Simulation summary

MACE-MPA-0 (machine-learned potential) predicts that HfTi2VO8 (Pmmm) (-2% uniaxial strain along [001]) has a volume of 11 Å³/atom.
Experimentally, S2SnTa (P63/mmc) has a volume of 20.49 Å³/atom (diffraction). PBEsol gives S2SnTa (P63/mmc) a volume of 20 Å³/atom.